Formula  Space group  System  Theory  Remark  Result  experimental value
C6H6N4O2  P-1, triclinic  -2% biaxial strain in the (100) plane  r2SCAN+D3(BJ)  doubtful  electron effective mass 3.26 electron masses  -
Ti3S3Se2Te  P3m1, trigonal  -  optB88-vdW  -  density of states within about 0.2 eV of the Fermi level 0.312 states/eV per atom  -
YInRu2O7  Imma, orthorhombic  -  r2SCAN+rVV10  not the ground state  density of states within about 0.4 eV of the Fermi level 0.238 states/eV per atom; spin polarisation near the Fermi level -94.98 %; largest spin moment on one atom 1.341 μB  -
BiAlBr6  R-3, rhombohedral  -  SevenNet-0 (machine-learned potential)  -  volume 31.9 Å³ per atom  BiAlBr6 (P-1): volume 33.22 Å³/atom (diffraction)
BaCuBiS3  P21/m, monoclinic  +0.75% uniaxial strain along [010]  HSE06  -  theoretical smallest direct gap 1.852 eV  -
Ca7Bi3O2  I4/mmm  +2.4% biaxial strain in the (001) plane, other dimensions held  MS-PBEl  -  density of states within about 0.4 eV of the Fermi level 0.395 states/eV per atom  -
C7H3F2N  P21/m, monoclinic  at 1 GPa  rVV10  without LO-TO splitting  highest zone-center phonon 3171 cm⁻¹  -
Z phase (NbCrN)  -  -  AM05  -  volume 10.8 Å³ per atom  volume 11.36 Å³/atom (diffraction)